{"compound": "C10H12N2", "space_group": "No. 9", "system": "1.5 GPa", "method": "r²SCAN+D3(BJ)", "remark": "without LO-TO splitting", "highest phonon wavenumber at q = 0 (without LO–TO splitting) [cm-1]": 3199}
{"compound": "Fe6CoGe", "space_group": "No. 123", "method": "PET-OMat-S (machine-learned potential)", "remark": "without LO-TO splitting", "highest phonon wavenumber at q = 0 (without LO–TO splitting) [cm-1]": 301}
{"compound": "TaCoNi2", "space_group": "No. 59", "method": "EAM (force field)", "remark": "without LO-TO splitting", "highest phonon wavenumber at q = 0 (without LO–TO splitting) [cm-1]": 296}
{"compound": "nickel monoxide", "space_group": "No. 225", "system": "-0.8% isotropic strain within the (001) plane", "method": "DFT-r2SCAN", "remark": "not the ground state; without LO-TO splitting", "highest phonon wavenumber at q = 0 (without LO–TO splitting) [cm-1]": 296, "experiment": "NiO (Fm-3m): highest zone-centre phonon = 399 cm⁻¹ (at room temperature, by infrared reflectivity, on a single crystal)"}